Simulation summary

As measured, SbSI (Pnma) has a volume of 29.73 Å³/atom (diffraction). According to r²SCAN, paraelectric antimony sulfoiodide [Pnma, no. 62] has a volume of 32 Å³ per atom.
Measurements on AgNbO3 (Pbcm) find a = 5.546, b = 5.603, c = 15.636 Å (292 K, diffraction, on the paper's own axes). According to HSEsol, silver niobate [Pbcm, no. 57] has a lattice constant a of 5.507 Å, a lattice constant b of 5.576 Å and a lattice constant c of 15.439 Å.
Experiment gives Rb2CO3 (P21/c) a formation enthalpy of -273.22 kcal/mol, or -1.9747 eV/atom (298 K). At the PBE+D3 level, Rb2CO3 [P21/c] shows an energy of formation of -1.8 eV per atom.
According to revPBE+D3, PtCaO3 [Cmcm, no. 63] has an isotropic shear modulus of 75.0 GPa, an isotropic Young's modulus of 194 GPa, an isotropic Poisson's ratio of 0.294, an elastic constant C11 of 343 GPa, an elastic constant C12 of 93.4 GPa and an elastic constant C13 of 63.4 GPa.
Measurements on Sb2O3 (Fd-3m) find a formation enthalpy of -1440.6 kJ/mol for Sb4O6 (cubic, 298 K). At the PET-MAD (a learned potential that was trained on r2SCAN), at its own relaxed structure and not DFT's level, senarmontite (antimony trioxide) shows an energy of formation of -1.4 eV per atom.
Measurements on ZrCl4 (P2/c) find a cohesive energy of 4.28 eV per atom (heats of formation). At the r²SCAN level, zirconium tetrachloride [P2/c, no. 13] shows a cohesive energy of 4.26 eV per atom.
As measured, MnAl2O4 (Fd-3m) has a formation enthalpy of -2100.4 kJ/mol (cubic, 298 K). According to BLYP, manganese aluminate spinel has an energy of formation of -2.7 eV per atom.
In the lab, CdP2 (P43212) shows a = 5.277, c = 19.753 Å. According to r²SCAN, β-CdP2 [P43212] has a lattice constant a of 5.318 Å and a lattice constant c of 19.835 Å.
According to r2SCANh, o-Fe7C3 [Pnma, no. 62] has an energy of formation of 0.3 eV per atom.
Measurements on Ni31Si12 (P321) find a formation enthalpy of -1850 kJ/mol. At the vdW-DF3-opt2 level, Ni31Si12 [P321, no. 150] shows an energy of formation of -0.5 eV per atom.
In the lab, EuZnGeS4 (Fddd) shows a volume of 23.04 Å³/atom (296 K, diffraction). At the r2SCAN+rVV10 level, EuZnGeS4 [Fddd] shows a volume of 22 Å³ per atom.
Experimentally, Cu3KS2 (C2/m) has a band gap of 1.46 eV (powder, UV-vis absorption). According to an optimally tuned hybrid with spin-orbit coupling, Cu3KS2 [C2/m, no. 12] (single point on the r2SCAN geometry) has a calculated least direct gap of 1.84 eV.